Simulation summary

ordered Hf0.5Zr0.5Se2 (P-4m2, tetragonal) was studied in WC, where its theoretical energy gap equals 0.2 eV.

Within HSEsol, Cu3In2AlO6 (P-3m1, trigonal) is found to have a theoretical energy gap of 1.8 eV.

Sr2TiSnO6 (I4/m, tetragonal) was studied in optB88-vdW, where its theoretical energy gap equals 2.6 eV.

TaVS5 (I4mm, tetragonal) (at a pressure of 4.5 GPa) was studied in r2SCAN, where its theoretical energy gap equals 0.0 eV.

Within LDA, MnBi2Te4 (R-3m, rhombohedral) (remark: not the ground state) is found to have a theoretical energy gap of 0.3 eV. In the lab, it shows a band gap of 0.17 eV (single crystal, 30 K, infrared interband onset).

TaVO5 (Pm, monoclinic) was studied in PBEsol, where its theoretical energy gap equals 0.6 eV.

LuYIn4Ga2 (Pmm2) was studied in PBEsol, where its theoretical energy gap equals 0.0 eV.

α-Zn3P2 (ε_biax = -1% in the (001) plane) was studied in PBEsol, where its theoretical energy gap equals 0.2 eV. In the lab, unstrained Zn3P2 (P42/nmc) shows a band gap of 1.5 eV (300 K, direct).